SrLaFe2O6 (space group P4/mmm), spins ferromagnetic by GGA-PBEsol => energy of formation -2.4 eV/atom
CoTiGe2 (space group Pmn21) by SCAN (remark: doubtful: it includes the strain energy of another functional's geometry) => energy of formation -0.3 eV/atom
Co6MoW (space group P-6m2), at a pressure of 15 GPa by r²SCAN => density of states within about 0.2 eV of the Fermi level 0.588 states/eV per atom, spin polarisation near the Fermi level 7.18 %, largest spin moment on one atom 0.552 μB
MgGeSi2P4 (space group I-4) by GGA-PBE => energy of formation -0.2 eV/atom
RuCoNi2Si8 (space group Cmmm) by PET-OMat-S (machine-learned potential) => volume 14 Å³/atom
Ag8S (space group Immm) by TPSS (remark: doubtful: it includes the strain energy of another functional's geometry) => energy of formation 0.2 eV/atom
AlMn3C (space group Pm-3m), -2.4% [110] uniaxial strain by rSCAN => net moment 1.3 μB/atom; vs experiment: unstrained AlMn3C (Pm-3m): saturation moment per atom = 0.756 μB
Sc2TaNbO8 (space group P2) by TPSS (remark: doubtful) => hole mass (harmonic mean over directions) 2.801 m_e
Si5Ge4Sn (space group R3m), (0001) biaxial strain, ε = -0.8% by PET-OMAD-S (machine-learned potential) => volume 22 Å³/atom
beta-manganese dioxide, (001) biaxial strain, ε = -1.5% by GGA-PBEsol => volume 9 Å³/atom; vs experiment: unstrained MnO2 (P42/mnm): volume = 9.24 Å³/atom (diffraction)
ZrHfSi2O8 (space group I-4m2) by GGA-PBE (remark: doubtful: it includes the strain energy of another functional's geometry) => energy of formation -3.1 eV/atom
B2 RuTi by SevenNet-l3i5 (machine-learned potential) => bulk modulus 241 GPa
ScAlO3 (scandium aluminate) (space group R3), (0001) biaxial strain, ε = -1% by PET-MAD-S 1.6+D3(BJ) (machine-learned potential) => volume 10 Å³/atom; vs experiment: unstrained ScAlO3 (Pnma): volume = 9.30 Å³/atom (293 K, diffraction)
Al3TiC3 (space group P63/mmc) by GGA-PBEsol => volume 11 Å³/atom
2H-CuGaO2 (space group P63/mmc) by MACE-MPA-0 (machine-learned potential) => elastic constant C44 26.58 GPa, Poisson's ratio (Hill average) 0.329, longitudinal speed of sound in a polycrystal 5.764 km/s, transverse speed of sound in a polycrystal 2.912 km/s, elastic Debye temperature 431.0 K
ferroelectric LiNbO3 (space group R3c), +1% uniaxial strain along [1-100] by PET-MAD-S 1.6 (machine-learned potential) => volume 11 Å³/atom; vs experiment: unstrained LiNbO3 (R3c): volume = 10.62 Å³/atom (diffraction)
Zn3PbSn2P6 (space group P-4m2), -3.6% biaxial strain in the (100) plane by GGA-PBE => energy relative to the unstrained cell 26.16 meV/atom, mean in-plane stress, positive in tension -4.976 GPa
SnSiGe2 (space group Pmm2) by LDA => volume 24 Å³/atom
GeBi2Te4, 2D sheet by vdW-DF2 => electron affinity 4.7 eV
SnO (tin monoxide) (space group Pmn21) by r2SCAN0 => calculated band gap 3.0 eV; vs experiment: SnO (P4/nmm): band gap = 0.7 eV
Ca6Sb3Br2Cl (space group P31m) by PET-OMAD-S (machine-learned potential) => bulk modulus 30 GPa
GeSi3 (space group R3m), (0001) biaxial strain, ε = +2.4% by Tersoff (force field) => lowest optical phonon at the zone centre (negative if imaginary) 138.3 cm⁻¹
CuAlO2 (copper aluminum oxide) (space group P4mm) by PBE+U => density of states within about 0.2 eV of the Fermi level 0.148 states/eV per atom
Zr7WN8 (space group P-3m1) by PET-OMat-S (machine-learned potential) => shear modulus (Hill average) 110.8 GPa, Young's modulus (Hill average) 287.4 GPa, Poisson's ratio (Hill average) 0.297, longitudinal speed of sound in a polycrystal 6.976 km/s, transverse speed of sound in a polycrystal 3.749 km/s, elastic Debye temperature 539.9 K